When GaAlBAs₃ (Imm2, orthorhombic) is calculated with HSE06 hybrid DFT, the volume per atom is 19.6 Å³/atom.
When ordered Cd₀.₆Zn₀.₄Te (Cm, monoclinic) is calculated with r2SCAN+D3(BJ)-ATM, the computed bandgap energy is 1.37 eV. Experiment gives Cd0.6Zn0.4Te (alloy, F-43m) a band gap of 1.84 eV (film, 4.5 K, exciton photoluminescence plus binding energy).
When the (110) surface of Ag3CuAl2 (P4mm) (6.4 Å film) is calculated with HSE06 hybrid DFT, the N(E) within ~0.2 eV of EF is 0.271 states/eV per atom.
When the (311) surface of RhIn₂ (Fm3̄m, cubic) (slab thickness = 11.4 Å) is calculated with r2SCAN meta-GGA (remark: doubtful), the N(E) within ~0.2 eV of EF is 0.534 states/eV per atom.
We ran r2SCAN meta-GGA on Tl2SeBr6 (I4/m) and found that its volume per atom is 31.8 Å³/atom.
We ran rVV10 on Cl substituting for Se (site 1 of 2) in TiPt2S2Se4 (P-3m1) (1 in 16) and found that its substitution energy E_sub is 0.01 eV.
We ran HSE06 hybrid DFT on the (110) surface of Sc₅Ni₄Zn (P4/mmm, tetragonal) (slab thickness = 4.5 Å) and found that its computed bandgap energy is 0.00 eV.
We ran HSE06 hybrid DFT on the (110) surface of AgCuIn₂Bi₂ (F222, orthorhombic) (slab thickness = 9.7 Å) (remark: doubtful: it includes the strain energy of another functional's geometry) and found that its surface formation energy is 0.39 J/m².
We ran DFT (PBEsol) on N substituting for O (site 1 of 4) in HfVSi2O7 (C2) (1 in 21) and found that its substitution energy E_sub is 2.81 eV.
When Mn_Ir⁰ in VMnIrNi (Pmmm, orthorhombic) (32-atom supercell) is calculated with DFT (PBEsol) (remark: doubtful), the N(E) within ~0.4 eV of EF is 0.863 states/eV per atom, the near-EF spin polarization is -5.54 %, the total spin magnetic moment of the cell is 11.5 Bohr magnetons and the highest spin moment of any atom is 2.037 Bohr magnetons.
When the (100) surface of KSnBr₃ (Cmcm, orthorhombic) (slab thickness = 6.4 Å) is calculated with HSE06 hybrid DFT, the computed bandgap energy is 1.89 eV.
When Nb_Ta in TaW₆Mo (P4/mmm, tetragonal) (1 in every 4 substituted) is calculated with r2SCAN meta-GGA, the substitution energy E_sub is 0.14 eV.
We ran HSE06 hybrid DFT on the (110) surface of Pb₄SnTe₅ (I4/mmm, tetragonal) (slab thickness = 9.6 Å) and found that its surface formation energy is 0.21 J/m².
We ran r2SCAN meta-GGA on Ti_Sc (14-fold site) in Mg₄Sc₃Ag (P4/mmm, tetragonal) (1 in every 12 substituted) and found that its near-EF spin polarization is 6.16 %.
We ran DFT (PBEsol) on La₃Cu₄AlIn₃ (R3m, rhombohedral) and found that its volume per atom is 21.8 Å³/atom.
We ran DFT (PBEsol) on Ca₂Mg₃Au₂Ga (Cm, monoclinic) and found that its ΔHf is -0.53 eV atom⁻¹.